Calculated properties

DFT-PBEsol gives alpha-LFP a volume of 10.2 Å³ per atom. As measured, it has a volume of 10.41 Å³/atom (diffraction).
DFT-r2SCAN predicts that orthorhombic Ag$_{2}$S (silver sulphide) (No. 63) ((001)-plane biaxial strain: -1.5%, cell clamped out of plane) has an energy relative to the unstrained cell of 4.593 meV/atom and a mean in-plane stress, positive in tension of -2.341 GPa.
revPBE predicts that tetragonal GeSi$_{11}$ (No. 115) (+1.2% (001) biaxial strain) has a volume of 21.4 Å³ per atom.
PBE0 predicts that cubic ZnTe (zinc telluride) (No. 216) (-3% [110] uniaxial strain) has a calculated smallest direct gap of 2.515 eV. As measured, unstrained ZnTe (F-43m) has a band gap of 2.3 eV (bulk).
DFT-PBEsol predicts that monoclinic Hf$_{3}$SiO$_{8}$ (No. 10) has a volume of 11.2 Å³ per atom.
PET-OMat-S (machine-learned potential) predicts that Ni4SiGe3 (Pm) (+1% uniaxial strain along [001]) has an energy relative to the unstrained cell of 0.428 meV/atom and a uniaxial stress, positive in tension of 1.004 GPa.
PET-OMat-S (machine-learned potential) predicts that hexagonal WP (tungsten phosphide) (No. 194) (2.5 GPa, relaxed from the NiAs prototype) has a volume of 14.5 Å³ per atom. As measured, WP (Pnma) at ambient pressure has a volume of 14.39 Å³/atom (diffraction).
PET-OMat-S (machine-learned potential) predicts that rhombohedral Nb$_{7}$Fe$_{6}$ (No. 166) (remark: without LO-TO splitting) has a top optical phonon of 295 cm⁻¹.
LAK predicts that tetragonal ordered Hf$_{0.5}$Ti$_{0.5}$O$_{2}$ (No. 115) has a calculated band gap of 3.01 eV. When Hf0.5Ti0.5O2 (orthorhombic, Pbcn) is measured, the optical gap is 3.42 eV (film, as deposited, indirect allowed transition, XPS Hf:Ti 0.48:0.52, optical absorption).
DFT-PBEsol predicts that a sheet of As2O2ClBr has a mean distance to the nearest neighbour of 2.097 Å, a height between the outermost atoms of 5.448 Å, a lattice constant a of 3.460 Å, a lattice constant b of 8.099 Å and a mean distance from the As site to its 4 nearest neighbours of 2.174 Å.
PET-MAD-S 1.6 (machine-learned potential) predicts that Pb2NI (R-3m) has an elastic constant C44 of 28.84 GPa, a Poisson's ratio (Hill average) of 0.334, a longitudinal speed of sound in a polycrystal of 2.985 km/s, a transverse speed of sound in a polycrystal of 1.491 km/s and an elastic Debye temperature of 167.6 K.
DFT-PBEsol predicts that rhombohedral Y$_{2}$O$_{3}$ (yttria) (No. 167) has a volume of 14.3 Å³ per atom. Experiment gives Y2O3 (Ia-3) a volume of 14.87 Å³/atom (diffraction).
rev-vdW-DF2 gives ScGe2SbSe5 (P3m1) (remark: doubtful) a mean electron mass of 0.58 electron masses.
DFT-PBEsol predicts that Ta2N (P-31m) has a lattice constant a of 5.262 Å, a lattice constant c of 4.913 Å, a density of 15.90 g/cm³ and a mean distance to the nearest neighbour of 2.137 Å. When Ta2N (P-31m) is measured, a = 5.255, c = 4.919 Å (trigonal). When Ta2N (hexagonal, P63/mmc) is measured, the density is 15.86 g/cm³ (theoretical (X-ray) density).
PBE+U predicts that monoclinic V$_{2}$ReOsO$_{8}$ (No. 11) has a net moment of 0.25 μB per atom.
rev-vdW-DF2 predicts that monoclinic ordered Sn$_{0.5}$Ge$_{0.5}$Se$_{0.75}$Te$_{0.25}$ (No. 6) has a hole mass (harmonic mean over directions) of 0.378 m_e.
DFT (LDA) predicts that K3Sb2Cl9 (P321) has a lowest optical phonon at the zone centre (negative if imaginary) of -59.02 cm⁻¹.
DFT-PBEsol gives Ga2NAs (P-4m2) a density of 5.788 g/cm³, a mean distance to the nearest neighbour of 2.133 Å, a lattice constant a of 3.594 Å, a lattice constant c of 5.071 Å and a mean distance from the N site to its 4 nearest neighbours of 2.056 Å.
SCAN gives cubic K$_{2}$WAuF$_{6}$ (No. 225) (remark: doubtful: a missing or small moment may come from starting with too little spin, or none) a density of states within about 0.2 eV of the Fermi level of 1.113 states/eV per atom.
DFT-PBEsol predicts that β-tin Si (I41/amd) (+2% biaxial strain in the (001) plane, other dimensions held) (remark: without LO-TO splitting) has a top optical phonon of 301 cm⁻¹. Measurements on unstrained Si (Fd-3m) find a highest zone-centre phonon of 520 cm⁻¹ (Raman scattering).
DFT-PBE predicts that Mo2CoNiP2 (P-62m) has an energy of formation of -0.61 eV per atom.
DFT (LDA) gives trigonal HfSSe (No. 156) a volume of 21.9 Å³ per atom.
DFT (LDA) predicts that monoclinic Hf$_{2}$ZrGeO$_{8}$ (No. 12) has a calculated smallest direct gap of 1.919 eV.
RPBE+D3 gives trigonal Mg$_{2}$PI (No. 156) a calculated smallest direct gap of 2.256 eV.
PBE+U predicts that orthorhombic Ni$_{2}$BiGaO$_{5}$ (No. 63) has a lattice constant a of 3.652 Å, a lattice constant b of 5.982 Å and a lattice constant c of 21.75 Å.
DFT-PBEsol predicts that tetragonal NaMgAs (No. 129) (-0.75% (001) biaxial strain) (remark: without LO-TO splitting) has a top optical phonon of 312 cm⁻¹.
DFT-PBE gives W3GeSi5 (Cm) a shortest distance from Si to its first shell of neighbours of 2.599 Å and a longest distance from Si to its first shell of neighbours of 2.692 Å.
GFN1-xTB (tight binding) predicts that trigonal ordered AlP$_{0.25}$As$_{0.75}$ (No. 156) (remark: without LO-TO splitting) has a top optical phonon of 414 cm⁻¹.
optB88-vdW gives trigonal W$_{4}$Cr$_{2}$CN (No. 164) (remark: doubtful) a density of states within about 0.2 eV of the Fermi level of 0.694 states/eV per atom.
DFT-PBEsol predicts that hexagonal CsTiBr$_{3}$ (No. 194) (+3% (0001) biaxial strain) (remark: doubtful: the k-mesh, or the interpolation on it, may be too coarse) has a net moment of 0.28 μB per atom.
DFT-PBEsol gives beta-LaSc$_{3}$B$_{4}$O$_{12}$ (-3% [1$\bar{1}$00] uniaxial strain) a volume of 10.9 Å³ per atom. When unstrained LaSc3B4O12 (Cc) is measured, the volume is 11.10 Å³/atom (diffraction).
WC gives orthorhombic ordered Hf$_{0.375}$Ti$_{0.625}$Si (No. 25) a density of states within about 0.4 eV of the Fermi level of 0.534 states/eV per atom.